compound, symmetry, case, method, remark, result, experiment
ordered Cd0.625Hg0.375S, P3m1, -, Stillinger-Weber (force field), -, G_Hill 34.27 GPa; aggregate Young's modulus Y (VRH) 87.20 GPa; second-order elastic constant C11 112.0 GPa; second-order elastic constant C12 41.17 GPa; second-order elastic constant C13 37.65 GPa; second-order elastic constant C33 117.2 GPa, -
Mg2RuGa, P63/mmc, -, WC, doubtful: it includes the strain energy of another functional's geometry, enthalpy of formation -0.17 eV/atom, -
Sc4Sn3Ge, Pmm2, -3% uniaxial strain along [001], mBEEF, -, DOS within ~0.2 eV of E_F 0.562 states/eV per atom, -
Ti, P6/mmm, -, WC, "doubtful: the average over energy may be far from the value at the Fermi level itself, and can even change the other way", DOS within ~0.2 eV of E_F 1.018 states/eV per atom, -
PdIn2SnO6, R3, -, SevenNet-l3i5 (machine-learned potential), without LO-TO splitting, highest-frequency Γ mode without LO–TO splitting 545 cm-1, -
Tl2TaSCl5, I4mm, -, LAK, -, average electron effective mass 1.57 m_0, -
ZnSe (zinc(II) selenide), P63mc, "-2.4% uniaxial strain along [11-20], other dimensions held", PET-MAD-S 1.6+D3(BJ) (machine-learned potential), -, energy relative to the unstrained structure 4.537 meV atom⁻¹; uniaxial stress (tension positive) -2.740 GPa, -
LaNiBi2, P4/nmm, -, DFT (PBEsol), without LO-TO splitting, highest-frequency Γ mode without LO–TO splitting 162 cm-1, -
TiNb2MoO6, R3, -, DFT (PBEsol), -, calculated VBM–CBM gap 0.00 eV, -
Li2Ga2Se3S, Fmm2, -, DFT (PBEsol), -, volume 19.8 Å3/atom, -
1T-palladium diselenide, P-3m1, -, DFT-LDA, -, volume 18.7 Å3/atom, PdSe2 (Pbca): volume = 21.20 Å³/atom (diffraction)
TaMo6Cr, C2/m, C2/m order, MACE-MPA-0 (machine-learned potential), -, G_Hill 103.7 GPa; aggregate Young's modulus Y (VRH) 278.5 GPa; maximum phonon frequency at Γ (simulation cell) 249.6 cm-1; energy relative to the ordered Cmmm structure -4.331 meV atom⁻¹; Poisson's ratio from the Hill-averaged bulk and shear moduli 0.342; isotropic aggregate V_P 6.338 km s⁻¹, -
MgCdSSe, R3m, -, hybrid DFT (HSE06), -, calculated VBM–CBM gap 2.19 eV, -
Ru4Zn3Sn, I4/mmm, -, DFT (PBEsol), -, volume 14.0 Å3/atom, -
LaYbH2O4, Pm, -0.8% biaxial strain in the (100) plane, DFT (PBEsol), 4f levels left out, median energy of optical transitions 9.507 eV; energy relative to the unstrained structure 0.955 meV atom⁻¹; average in-plane stress (tensile positive) -1.477 GPa, -
Ta4VMo, Amm2, -, DFT (PBEsol), -, volume 16.5 Å3/atom, -
Kr, Fm-3m, +2% biaxial strain in the (111) plane, mBEEF, -, average electron effective mass 0.55 m_0, "unstrained Kr (solid, Fm-3m): electron mass = 0.5 m_e (from Wannier series of methyl iodide impurity, impurity absorption spectra)"
ScVNO, P4/mmm, -, mTASK, -, total magnetic moment per atom 0.00 μ_B/atom, -
ZrGeO4 (zirconium germanate), P4/nbm, -, PET-OMAD-S (machine-learned potential), -, volume 10.3 Å3/atom, ZrGeO4 (I41/a): volume = 10.41 Å³/atom (diffraction)
Pd2MnGa, Fm-3m, at 10 GPa, WC, -, DOS within ~0.2 eV of E_F 0.450 states/eV per atom; avg. Fermi velocity v_F 6.809 10⁵ m/s; DOS spin polarization near E_F -19.12 %; maximum local spin moment 4.047 μB, -
Y3Cu4Al2, C2/m, -, hybrid DFT (HSE06), -, calculated VBM–CBM gap 0.00 eV, -
InGa5P6, Pmm2, +0.75% shear strain between [100] and [010], DFT (PBEsol), -, harmonic mean of the directional hole effective masses 0.229 m_0; energy relative to the unstrained structure 0.128 meV atom⁻¹; tangential stress 0.253 GPa, -
CaYCu2Ga, Imm2, on the lattice of CaYIr2Ga, DFT (r2SCAN), -, average distance from each atom to its closest neighbor 2.719 Å; mean bond length between the Cu site and its 10 nearest neighbours 2.883 Å, -
Cu2NiO2, C2/c, spins up-down-up-down, DFT (PBEsol), doubtful, magnetic energy difference E − E(FM start) 44.09 meV per Ni atom, -